DFT results

When Li substituting for Cu in a sheet of CuGeO3 (1 in 6) is calculated with r2SCAN+rVV10, the net spin magnetic moment per cell is 4 Bohr magnetons and the maximum local spin moment is 0.686 Bohr magnetons.
We ran r2SCAN+D3(BJ)-ATM on Y₅SnS₄ (space group I4/m) and found that its ΔEf is -2.06 eV/atom.
We ran DFT (r2SCAN) on NaScP2O7 (space group C2) and found that its atomic volume is 11.8 A^3/atom. Measurements on NaScP2O7 (P21/c) find a volume of 13.09 Å³/atom (293 K, diffraction).
We ran HISS on the CoNiCu₂ (11-20) surface (space group P-6m2) (6.2 Å thick) and found that its calculated energy band gap is 0.00 eV.
When Ca₂Y₄Ag₃ (space group Amm2) is calculated with rMS-RPBEl, the electronic DOS in a window of about ±0.4 eV centered on the Fermi energy is 0.927 states/eV per atom.
When the V₇Pt (100) surface (space group I4/mmm) (8.4 Å thick) is calculated with hybrid DFT (HSE06) (remark: doubtful: it includes the strain energy of another functional's geometry), the E_surf is 2.92 J/m2.
We ran DFT (r2SCAN) on a neutral zirconium antisite on the manganese site (Zr_Mn) in MnV₂ZrO₆ (space group R3) (40-site supercell, all Δμ = 0 relative to the elemental phases) and found that its formation energy E_f is -3.23 eV.
We ran DFT-PBEsol on Pt₂Ni₂CuRu₃ (space group I4mm) and found that its atomic volume is 12.9 A^3/atom.
We ran DFT-PBEsol on Ba₆Sr₅Ca (space group C2/m) (remark: doubtful: it relaxed to a cell whose proportions differ from the given one's by over 8%) and found that its atomic volume is 54.0 A^3/atom.
When the Au₃Ag₂In₂ (100) surface (space group C2/m) (9.2 Å thick) is calculated with DFT-PBEsol, the electronic DOS in a window of about ±0.2 eV centered on the Fermi energy is 0.320 states/eV per atom.
We ran hybrid DFT (HSE06) on FeCoPd₂Ni₅ (space group Cm) and found that its electronic DOS in a window of about ±0.4 eV centered on the Fermi energy is 0.372 states/eV per atom, its electron spin polarization in an energy window around EF is -40.76 %, its maximum local spin moment is 3.554 Bohr magnetons and its excess enthalpy over a mechanical mixture of C2/m Co₂Pd₂Ni₅ and C2/m Fe₂Pd₂Ni₅ is -12.16 meV/atom.
When the Ge₅Si₄C (11-20) surface (space group R3m) (7.6 Å thick) is calculated with hybrid DFT (HSE06) (remark: doubtful: it includes the strain energy of another functional's geometry), the E_surf is 0.96 J/m2.
We ran DFT (r2SCAN) on the Pb₂Sn₂HgS₅ (010) surface (space group Cm) (6.2 Å thick) and found that its ionization potential (IP) is 4.88 eV.
We ran optB88-vdW on a (010) surface slab of VRh₅ (~11 Å thick, outermost Rh replaced by Pd) and found that its electronic DOS in a window of about ±0.2 eV centered on the Fermi energy is 1.059 states/eV per atom.
We ran DFT-PBEsol on CoI₂O₆ (space group P2₁) and found that its atomic volume is 14.0 A^3/atom.
When the V₃Cr₂Ru (101) surface (space group P4/mmm) (5.5 Å thick) is calculated with DFT (LDA), the electronic DOS in a window of about ±0.2 eV centered on the Fermi energy is 1.062 states/eV per atom.
When TaPt₄ (space group I4/m) is calculated with PET-MAD-S 1.6 (machine-learned potential), the bulk elastic modulus is 211 GPa.
When BaSi₂ (space group P4₃32) is calculated with DFT (r2SCAN), the lattice parameter a is 6.740 Å, the ρ_calc is 4.198 g/cc, the mean nearest-neighbor separation is 2.766 Å and the minimum interatomic distance is 2.451 Å. Experiment gives it a = 6.715 Å (SrSi2 type). Experiment gives BaSi2 (orthorhombic BaSi2 type, Pnma) a density of 3.68 g/cm³.
We ran hybrid DFT (HSE06) on the Ba₄PdCuZn₂ (11-20) surface (space group P-6m2) (6.7 Å thick) and found that its calculated energy band gap is 0.00 eV.
We ran HISS on an antimony atom occupying a tellurium lattice site (Sb_Te) (6-fold site) in La₂Te₃MoO₁₂ (space group Pnma) (1-in-12 replacement) and found that its calculated gap between the highest occupied and lowest unoccupied levels is 2.187 eV and its net spin magnetic moment per cell is 1 Bohr magnetons.
When the ordered Hg₀.₄Zn₀.₆Se₀.₂Te₀.₈ (11-20) surface (space group R3m) (6.5 Å thick) is calculated with DFT-PBEsol, the E_surf is 0.27 J/m2.
When the TaWO₄ (100) surface (space group Pmn2₁) (4.1 Å thick) is calculated with hybrid DFT (HSE06) (remark: doubtful: it includes the strain energy of another functional's geometry), the E_surf is 1.69 J/m2.
When the IrPd₅ (11-20) surface (space group P-6m2) (5.5 Å thick) is calculated with hybrid DFT (HSE06), the electronic DOS in a window of about ±0.2 eV centered on the Fermi energy is 1.045 states/eV per atom.
We ran BLYP on the CaMnFeSi₂ (100) surface (space group I-4m2) (5.8 Å thick) and found that its E_vac − EF is 3.09 eV.